Calculated properties

crystal; symmetry; system; theory; remark; result; experimental value
FeZnP2; P63/mmc, no. 194; -; r2SCAN meta-GGA; -; enthalpy of formation -0.1 eV/atom; -
low-temperature lithium arsenate(120); -; -; r2SCAN meta-GGA; -; surface energy 0.6 J/m²; -
Ti7MnAl24; Pm-3m, no. 221; -; r2SCAN meta-GGA; -; "shear modulus G 78 GPa; E 190 GPa"; -
HfTiMnNiSi2; P21/m, no. 11; -; r²SCAN+rVV10; -; "highest magnetic moment on any atom 2.88 Bohr magnetons; net magnetization 0.00 T; absolute value of the spin polarization at E_F 0.00 %; E(lowest non-FM order) − E(FM) -39 meV per magnetic atom"; -
Hf3Fe3Ga2Si; P-62m; -; r2SCAN meta-GGA; -; "density 10.41 g cm⁻³; decomposition energy (negative if stable) 47 meV atom⁻¹; cohesive energy 5.28 eV/atom; total density of states (TDOS) at E_F 0.55 per eV per atom"; -
Ac2Ge3; I-42d, no. 122; -; r2SCAN meta-GGA; -; "shear modulus G 31 GPa; E 80 GPa"; -
silica; I-42d, no. 122; -; r2SCAN meta-GGA; -; enthalpy of formation -3.0 eV/atom; SiO2 (P3221): formation enthalpy = -910.6 kJ/mol (298.15 K, CODATA key value)
Y2Sc3Ni3; P4/mmm, no. 123; -; r2SCAN meta-GGA; the magnetic order is undecided; "highest magnetic moment on any atom 0.07 Bohr magnetons; net magnetization 0.01 T; absolute value of the spin polarization at E_F 6 %; E(lowest non-FM order) − E(FM) 1 meV per magnetic atom"; -
MnTiTe2; C2/m; -; r²SCAN+rVV10; -; magnetic moment 0.5 Bohr magnetons per atom; -
Ba3Ti2O7; Fmm2; -; r2SCAN meta-GGA; -; enthalpy of formation -3.3 eV/atom; -
strontium yttrium oxide; P-6, no. 174; -; r2SCAN meta-GGA; -; magnetic moment 0.0 Bohr magnetons per atom; -
Sn2VO6; Amm2, no. 38; -; r²SCAN+U+rVV10; the magnetic order is undecided; "highest magnetic moment on any atom 0.83 Bohr magnetons; net magnetization 0.11 T; E(lowest non-FM order) − E(FM) 0.0 meV per magnetic atom"; -
Zn3NiTe5; Pm, no. 6; -; r²SCAN+rVV10; -; atomic volume 27 Å3/atom; -
rodolicoite (ferric phosphate); -; -; HSE06 hybrid DFT; -; atomic volume 15 Å3/atom; volume = 13.66 Å³/atom (293 K, diffraction)
Ag4RuO5; P-1, no. 2; -; r2SCAN meta-GGA; -; atomic volume 14 Å3/atom; -
LaMoN3; Pna21; (011) surface; r2SCAN meta-GGA; may be polar; surface energy 1.0 J/m²; -
La2MnIrN4; P4/mmm, no. 123; -; r2SCAN meta-GGA; -; atomic volume 14 Å3/atom; -
WRe3(101); P42/mmc, no. 131; -; r2SCAN meta-GGA; -; surface energy 3.4 J/m²; -
ammonium copper trifluoride; Pna21, no. 33; -; r2SCAN meta-GGA; -; enthalpy of formation -1.3 eV/atom; -
V2FeIr; Pccm, no. 49; -; r2SCAN meta-GGA; -; magnetic moment 0.6 Bohr magnetons per atom; -
zinc; P6/mmm, no. 191; -; r²SCAN+rVV10; -; computed energy gap 0.0 eV; Zn (P63/mmc): band gap = 0 eV (a metal, no gap)
InSbTe; R-3m, no. 166; -; r²SCAN+rVV10; -; "density 5.74 g cm⁻³; decomposition energy (negative if stable) 35 meV atom⁻¹; cohesive energy 2.91 eV/atom; total density of states (TDOS) at E_F 0.03 per eV per atom"; -
Mg2Ga2S5; P-3m1, no. 164; -; r²SCAN+rVV10; -; magnetic moment 0.0 Bohr magnetons per atom; -
SrMoAs2; I-42d, no. 122; -; r²SCAN+rVV10; -; atomic volume 27 Å3/atom; -